Simulation summary

Sr2RuSnO6 [C2/m, No. 12] by RPBE => calculated VBM–CBM gap 0.00 eV
rock-salt GaAs [Fm-3m] by GFN1-xTB (tight binding) => K0 68 GPa [experiment: GaAs (F-43m): bulk modulus 74.8 GPa]
CdBe3S2Se2 [P3m1], at 8 GPa by MACE-MPA-0 (machine-learned potential) => GH 27.89 GPa, aggregate Young's modulus Y (VRH) 76.70 GPa, second-order elastic constant C11 132.9 GPa, second-order elastic constant C12 67.20 GPa, second-order elastic constant C13 81.81 GPa, second-order elastic constant C33 233.9 GPa
ScNbVMo [Pm, No. 6], +2.25% strain along the [100] axis, no transverse cell relaxation by vdW-DF-cx => calculated VBM–CBM gap 0.00 eV
CaPb2 [P63/mmc], -2% biaxial strain in the (0001) plane by LDA => cell volume per atom 28.4 Å3/atom
Fe2CoPdNi4 [Pmmm, No. 47] by PET-OMat-S (machine-learned potential) => cell volume per atom 11.7 Å3/atom
TaZrC2 [R-3m, No. 166] by PBEsol => second-order elastic constant C13 172.7 GPa, second-order elastic constant C33 525.1 GPa, second-order elastic constant C44 233.3 GPa, VRH Poisson's ratio 0.212, aggregate compressional wave velocity VP 7.338 km s⁻¹, shear sound speed (polycrystalline) 4.435 km s⁻¹
cubic boron arsenide, under biaxial strain of -2.4% in the (001) plane by GFN1-xTB (tight binding) => calculated lowest direct band-gap energy E_dir 3.396 eV [experiment: unstrained BAs (F-43m): smallest direct gap 4.12 eV (298 K, ellipsometry)]
ZrPtGe2 [Pmn2_1, No. 31] by PBEsol => DOS within ~0.2 eV of EF 0.393 states/eV per atom
AuCu3-type ScIn3 [Pm-3m, No. 221], uniaxial strain ∥ [111]: -1.2% by PBEsol => elastic strain energy 0.932 meV per atom, uniaxial stress (tension positive) -1.028 GPa
Cd2SnZnO4 [Pm, No. 6], under biaxial strain of -2.4% in the (001) plane by r²SCAN+D3(BJ) => first-shell Zn bond distance (max.) 2.002 Å, (001) out-of-plane strain 3.441 %
BaAl2TiO6 [R32, No. 155] by r²SCAN => formation energy per atom -2.94 eV per atom
RuNbO4 [Cmmm], -2.4% biaxial strain in the (001) plane by PBE => total magnetic moment per atom 0.06 μB per atom
W3MoS8 [Imm2], +2% biaxial strain in the (010) plane by PBE+D3(BJ) => me* 0.54 mₑ
willemite-II silicon nitride [I-43d, No. 220], +2.25% shear, axes [001] and [110] by r²SCAN+D4 (remark: doubtful) => direction-averaged hole mass mh (harmonic mean) 1.262 mₑ
Ta3WC4 [R-3m, No. 166] by PBE => calculated VBM–CBM gap 0.00 eV
tantalum pentoxide [Cmmm, No. 65] by PBEsol (remark: without LO-TO splitting) => highest phonon wavenumber at q = 0 (without LO–TO splitting) 849 1/cm
ZrTiSe2S2 [P3m1, No. 156], (0001) biaxial strain, ε∥ = +1%, ε⊥ = 0 by LDA => DOS within ~0.4 eV of EF 0.243 states/eV per atom
CsRbAg2F6 [I422, No. 97] by LDA (remark: doubtful) => calculated VBM–CBM gap 0.00 eV
Ag3Cu3Sn2 [Pmm2], +1.5% biaxial strain in the (100) plane by r²SCAN => DOS within ~0.2 eV of EF 0.267 states/eV per atom, mean in-plane stress (negative in compression) 1.080 GPa
Ba2ZrTiO6 [P4/mmm, No. 123] by SevenNet-0 (machine-learned potential) (remark: without LO-TO splitting) => highest phonon wavenumber at q = 0 (without LO–TO splitting) 725 1/cm
Sr2CaTi3O9 [Cmmm, No. 65] by MACE-MPA-0 (machine-learned potential) => cell volume per atom 12.1 Å3/atom
Hf2ZrTiO8 [Pmm2, No. 25], uniaxial strain ∥ [100]: +1.5% by PBE => cell volume per atom 13.7 Å3/atom
NbRu2Ti [Fm-3m, No. 225] by rSCAN (remark: doubtful) => DOS within ~0.2 eV of EF 0.787 states/eV per atom
Sn2GeSeTe2 [P3m1, No. 156] by HSE06@PBE (remark: doubtful: the step to a band edge, which was taken from another method's bands, may not hold here) => calculated lowest direct band-gap energy E_dir 0.395 eV
dicobalt boride [I4/mcm, No. 140] by PBE => total magnetic moment per atom 0.77 μB per atom [experiment: net moment 0.54 μB/atom (at a low temperature, by magnetometry, on a single crystal)]
ordered PtSi0.25Ge0.75 [Pm, No. 6] by MACE-MPA-0 (machine-learned potential) (remark: without LO-TO splitting) => highest phonon wavenumber at q = 0 (without LO–TO splitting) 339 1/cm
ReSSe [P6_3mc, No. 186], under 1 GPa by LDA (remark: doubtful: the k-mesh, or the interpolation on it, may be too coarse) => DOS within ~0.2 eV of EF 0.705 states/eV per atom
ordered Ga0.5Al0.5N [P3m1, No. 156], P3m1 configuration, 17% heteroatomic pairs by revPBE => E_rel (reference: P3m1 ordering, 33% unlike pairs) -0.236 meV per atom
ZrAgZnC2 [I-4m2, No. 119], under 1.5 GPa by r²SCAN => calculated VBM–CBM gap 0.00 eV
Ga5NP2As2 [R3m, No. 160] by GFN1-xTB (tight binding) => cell volume per atom 21.2 Å3/atom
FePb2TaO6 [Fm-3m, No. 225], at the lattice parameters of ScPb2TaO6 by PBE => mean nearest-neighbour distance 2.201 Å, ⟨dNN⟩ (Fe site, 6-fold coordination) 2.079 Å